Q: What does HSE06 hybrid DFT give for Cd₃Mg₃S₂Se₄ in P3m1 (-2% uniaxial strain along [11-20])?
A: The volume is 26.2 A^3/atom.

Q: What does DFT (PBEsol) give for Cd4Be3S6Se in R3m?
A: The calculated E_g (direct) is 0.835 eV.

Q: What does DFT (PBEsol) give for NiSi₂P₃ in Cm (Cm order)?
A: The volume is 17.1 A^3/atom.

Q: What does DFT (PBEsol) give for Au₂Cu₃NiGa₂ in Amm2?
A: The K_0 is 158 GPa.

Task: estimate the DFT (PBEsol) result for PbGeTeO₆ in P6̄c2.
Answer: volume 13.7 A^3/atom

Task: estimate the HSE06 hybrid DFT result for Sr₂Fe₄GeP₃ in Amm2 (remark: doubtful: it includes the strain energy of another functional's geometry).
Answer: formation energy per atom -0.16 eV/atom

Q: What does HSE06 hybrid DFT give for CsBaBi in P4/nmm (at 3 GPa)?
A: The c is 8.779 angstrom, the ρ is 5.707 g/cm3, the average nearest-neighbour interatomic distance is 3.491 angstrom and the average distance from the Ba site to its 4 nearest neighbors is 3.433 angstrom.

Task: estimate the Stillinger-Weber (force field) result for CdHgSTe in P3m1 (+0.5% biaxial strain in the (11-20) plane) (remark: without LO-TO splitting).
Answer: top zone-centre optical mode 347 cm⁻¹

Experimentally, CClN (Pmmn) has a volume of 21.63 Å³/atom (diffraction).
Q: What does PET-OMat-S+D3(BJ) (machine-learned potential) give for CClN in Pmmn?
A: The volume is 20.3 A^3/atom.

Q: What does HISS give for UPt₂P₂ in P4/nmm?
A: The net magnetic moment μ is 0.44 μB/atom.

Q: What does AM05 give for Ti₆MoFe in I4/mmm (remark: doubtful: it includes the strain energy of another functional's geometry)?
A: The formation energy per atom is -0.08 eV/atom.

Q: What does HSE06 hybrid DFT give for Ni2AgCuSn4 in P-3m1?
A: The min. optical phonon freq. at Γ (imag. as negative) is 60.18 cm⁻¹.